Calculated properties

ordered W0.625Mo0.375 [P-4m2] | r2SCAN meta-GGA (remark: doubtful) | density of states within about 0.2 eV of the Fermi level: 0.404 states/eV per atom
wurtzite BP [P63mc] | r2SCAN meta-GGA | volume: 12 Å³ per atom [experimental value: BP (F-43m): volume 11.77 Å³/atom (diffraction)]
intermetallic Mg2Zr2Hg [I4/mmm] | r2SCAN meta-GGA | lowest optical phonon at the zone centre (negative if imaginary): 86.64 cm⁻¹
manganese palladium platinum oxide MnPd2PtO6 [Cmmm], ε_biax = +1.5% in the (001) plane | r2SCAN meta-GGA | longest distance from O to its first shell of neighbours: 2.119 Å | strain normal to the (001) plane: -2.135 %
Y3Al2InN6 [C2/m] | PET-MAD-S 1.6 (machine-learned potential) | volume: 13 Å³ per atom
strontium calcium tantalum oxide Sr3CaTa2O9 [P-3m1] | r2SCAN meta-GGA | mean electronic relative permittivity: 3.959 | long-wavelength refractive index (mean over directions): 1.990 | birefringence (extraordinary less ordinary index): -0.043
sodium thallium niobium oxide Na2TlNbO4 [I-42m] | GAM | lowest optical phonon at the zone centre (negative if imaginary): 49.37 cm⁻¹ | mean electronic relative permittivity: 3.546 | long-wavelength refractive index (mean over directions): 1.883 | birefringence (extraordinary less ordinary index): -0.068
SrPb3S4 [Cmmm] | HSE06 hybrid DFT | calculated smallest direct gap: 1.285 eV
ordered InAs0.4P0.6 [R3m] | r2SCAN+D3(BJ)-ATM | hole mass (harmonic mean over directions): 0.116 m_e
NiCdGa [Amm2] | HSE12s | volume: 17 Å³ per atom
cadmium lead sulfide CdPb2S3 [Immm], biaxially strained by +1.6% in the (001) plane, cell otherwise fixed | evGW0@r2SCAN | calculated band gap: 1.3 eV
CaGeN [P4/nmm], +3% uniaxial strain along [001] | WC | density of states within about 0.2 eV of the Fermi level: 0.177 states/eV per atom | energy relative to the unstrained cell: 10.22 meV/atom | uniaxial stress, positive in tension: 6.536 GPa